Simulation summary

We ran MACE-MPA-0 (machine-learned potential) on SnSi3Ge4 (Amm2) (+2.4% biaxial strain in the (010) plane) and found that its atomic volume is 24.1 Å³ per atom. When tetragonal ordered Ba0.5Sr0.5TiO3 (P4mm, no. 99) is calculated with rigid-ion Morse (force field) (remark: doubtful), the atomic volume is 12.4 Å³ per atom. When monoclinic ordered Sn0.4Si0.6 (Cm, no. 8) ((001) in-plane biaxial strain of -2%) is calculated with PET-OMat-S (machine-learned potential), the atomic volume is 25.3 Å³ per atom. We ran PET-OMat-S (machine-learned potential) on NbCrSi (P-62m) (-0.8% uniaxial strain along [11-20]) and found that its atomic volume is 14.1 Å³ per atom. We ran PBEsol on tetragonal ordered Ga2P0.5Sb0.5Bi (I-42m, no. 121) (at 2 GPa) and found that its atomic volume is 26.6 Å³ per atom. We ran MACE-MPA-0 (machine-learned potential) on monoclinic ordered Ga2.5Al0.5NP2 (Cm, no. 8) and found that its atomic volume is 17.5 Å³ per atom. We ran MACE-MPA-0 (machine-learned potential) on orthorhombic Nb2TaN3 (Immm, no. 71) (at 4 GPa) and found that its atomic volume is 11.0 Å³ per atom. We ran PET-MAD-S 1.6+D3(BJ) (machine-learned potential) on trigonal ordered SnS1.25Se0.75 (P3m1, no. 156) ((0001) in-plane biaxial strain of -1.5%) and found that its atomic volume is 23.7 Å³ per atom. When orthorhombic TaLiO3 (Cmcm, no. 63) ((100) in-plane biaxial strain of -2%) is calculated with PBEsol, the atomic volume is 13.7 Å³ per atom. Experiment gives unstrained TaLiO3 (R3c) a volume of 10.57 Å³/atom (293 K, diffraction). We ran PET-MAD-S 1.6 (machine-learned potential) on SiGe (R3m) and found that its atomic volume is 21.4 Å³ per atom. We ran EAM (force field) on orthorhombic W4Ti3 (Fmmm, no. 69) and found that its atomic volume is 16.6 Å³ per atom. We ran r2SCAN on orthorhombic Ti2V2Si3Pd (Pmmm, no. 47) and found that its atomic volume is 13.7 Å³ per atom. When orthorhombic ordered Sn0.5Ge0.125Si0.375 (Pmm2, no. 25) ((010) in-plane biaxial strain of -1.2%) is calculated with PET-OMat-S (machine-learned potential), the atomic volume is 27.8 Å³ per atom. We ran PET-OMat-S (machine-learned potential) on InGa3As2Sb2 (Amm2) (+3% biaxial strain in the (010) plane) and found that its atomic volume is 29.7 Å³ per atom. When fcc Ti is calculated with BLYP, the atomic volume is 17.8 Å³ per atom. Measurements on Ti (P63/mmc) find a volume of 17.66 Å³/atom (diffraction). We ran PBEsol on monoclinic BaPO3 (P2_1/c, no. 14) (+1.5% strain applied along the [100] axis) and found that its atomic volume is 17.6 Å³ per atom. When monoclinic FeMn3F8 (P2/m, no. 10) is calculated with AM05, the atomic volume is 12.4 Å³ per atom. When Eu2InAl3 (R-3m) is calculated with MACE-MPA-0 (machine-learned potential), the atomic volume is 23.4 Å³ per atom. We ran MACE-MPA-0 (machine-learned potential) on monoclinic Ga3P2As (Cm, no. 8) (Imm2 ordered phase) and found that its atomic volume is 21.7 Å³ per atom. When orthorhombic FeNi (Pmmn, no. 59) ((001) in-plane biaxial strain of +2%) is calculated with PET-OMat-S (machine-learned potential), the atomic volume is 11.5 Å³ per atom. Measurements on unstrained FeNi (P4/mmm) find a volume of 11.49 Å³/atom (diffraction). When monoclinic ordered PbS0.125Se0.625Te0.25 (Pm, no. 6) is calculated with rev-vdW-DF2, the atomic volume is 30.5 Å³ per atom. When rhombohedral ordered Ga0.5Al0.5P (R3m, no. 160) (+1.5% strain applied along the [1-100] axis) is calculated with PBE, the atomic volume is 21.0 Å³ per atom. When rhombohedral ordered Ge2Sn0.5Si0.5N4 (R3m, no. 160) ((0001) in-plane biaxial strain of -0.5%) is calculated with PBEsol, the atomic volume is 10.1 Å³ per atom. We ran GFN1-xTB (tight binding) on trigonal Nb2ZrSnS8 (P3m1, no. 156) ((0001) in-plane biaxial strain of -0.8%) (remark: doubtful: it relaxed to a cell whose proportions differ from the given one's by over 8%) and found that its atomic volume is 17.5 Å³ per atom. We ran non-SCC DFTB (tight binding) on SiO2 (P6322) and found that its atomic volume is 14.7 Å³ per atom. Experiment gives SiO2 (P3221) a volume of 12.55 Å³/atom (diffraction). We ran PET-OMAD-S (machine-learned potential) on monoclinic ZnMg2O3 (C2/m, no. 12) ((010) in-plane biaxial strain of -1%) and found that its atomic volume is 9.4 Å³ per atom. We ran GFN1-xTB (tight binding) on In2PAs (P-4m2) (+2% biaxial strain in the (100) plane) and found that its atomic volume is 27.8 Å³ per atom. We ran PBEsol on trigonal Si2CGe (P3m1, no. 156) ((0001) in-plane biaxial strain of +2%) and found that its atomic volume is 16.2 Å³ per atom. We ran PBEsol on trigonal B3AlN2P2 (P3m1, no. 156) and found that its atomic volume is 10.1 Å³ per atom. When Ag5InSn2 (Pmm2) (+1.6% biaxial strain in the (010) plane) is calculated with PET-OMAD-S (machine-learned potential), the atomic volume is 19.4 Å³ per atom. When tetragonal ZnPd5Se (P4/mmm, no. 123) is calculated with PBEsol, the atomic volume is 15.2 Å³ per atom. When monoclinic Sn2Cu5Ag (Pm, no. 6) ((100) in-plane biaxial strain of +1%) is calculated with PBEsol, the atomic volume is 14.7 Å³ per atom.